When Ba3SnS4 (space group Pmm2) is calculated with r2SCAN+SOC, the m$_e$* is 0.40 m_e.

When Mo1 Nb1 S2 Se2 (space group P$\bar{6}$m2, hexagonal) is calculated with rVV10, the volume per atom is 21 Å³ per atom.

When ordered As$_2$Se$_{1.5}$Te$_{1.5}$ (space group Cm, monoclinic) is calculated with PET-OMat-S+D3(BJ) (machine-learned potential), the compression modulus is 42 GPa.

When Cs1 S1 (space group P$\bar{6}$m2, hexagonal) is calculated with DD-RSH-CAM, the computed E$_{gap}$ is 3.7 eV.

When Al4 Ge2 La1 Ni1 (space group R$\bar{3}$m, rhombohedral) is calculated with HSE, the near-Fermi-level density of states (DOS, window half-width ≈ 0.2 eV) is 0.171 states/eV per atom, the Voigt–Reuss–Hill shear modulus is 58.18 GPa, the Hill-averaged Young's modulus is 143.6 GPa, the elastic stiffness coefficient c$_{11}$ is 178.1 GPa, the elastic stiffness coefficient c$_{12}$ is 48.18 GPa and the elastic stiffness coefficient c$_{13}$ is 45.96 GPa.

We ran HSE on Cs2KCl3 (space group P-3m1) and found that its volume per atom is 39 Å³ per atom.

When Co1 Cs2 F6 (space group Fm$\bar{3}$m, cubic) is calculated with r²SCAN (remark: doubtful: the run may have ended in a false, metastable or unconverged electronic or spin state), the a is 8.942 Å, the crystallographic density D$_x$ is 4.075 g/cc, the mean nearest-neighbour distance is 2.150 Å and the average nearest-neighbor distance for fluorine atoms is 1.854 Å. Experimentally, Co1 Cs2 F6 (Fm-3m) has a = 8.91 Å (K2PtCl6 type).

We ran HSE12s on Mg1 Rh5 (space group R32, rhombohedral) (biaxial ε$_∥$ = -2.4%, (0001) plane) and found that its computed E$_{gap}$ is 0.0 eV.

We ran GGA-PBEsol on LaPtAuIn (space group R3m) and found that its E$_f$ is -0.8 eV atom⁻¹.

We ran vdW-DF-C09 on Cu3Au-type Pt$_3$Sn (biaxial ε$_∥$ = -0.5%, (111) plane) and found that its computed E$_{gap}$ is 0.0 eV.

We ran GGA-PBEsol on Al3 Au2 (space group P$\bar{3}$m1, trigonal) (remark: without LO-TO splitting) and found that its highest optical phonon frequency at Γ is 273 cm^-1.

We ran r²SCAN on Si5 Sn1 (space group Imm2, orthorhombic) (ε = -4.5% along [001], all other strain components zero) and found that its energy difference ΔE with respect to the unstrained lattice is 20.96 meV atom⁻¹ and its stress along the uniaxial loading direction (positive for tension) is -6.808 GPa.

We ran r2SCAN+rVV10 on Ca1 Mg3 O2 S2 (space group C2, monoclinic) and found that its hole eff. mass (directional harmonic avg.) is 2.293 m_e.

We ran DFT-LDA on C1 Sn1 (space group P6$_3$mc, hexagonal) and found that its volume per atom is 15 Å³ per atom.

When Ba1 Pt2 Zn2 (space group I4/mmm, tetragonal) (strained +3.38% in shear between [100] and [001]) is calculated with HSE, the near-Fermi-level density of states (DOS, window half-width ≈ 0.2 eV) is 0.275 states/eV per atom, the energy difference ΔE with respect to the unstrained lattice is 2.908 meV atom⁻¹ and the τ is 1.263 GPa.

When L10 CoPt (space group P4/mmm, tetragonal) (+2.4% strain applied along the [110] axis) is calculated with BLYP, the near-Fermi-level density of states (DOS, window half-width ≈ 0.2 eV) is 1.124 states/eV per atom, the ⟨v$_F$⟩ is 3.820 10⁵ m/s, the spin polarization near the Fermi level is -65.96 % and the largest local spin magnetic moment μ$_{spin}$ is 1.952 Bohr magnetons. In experiments on CoPt (P4/mmm), the ordered moment is 1.7 μB (for Co, on a powder).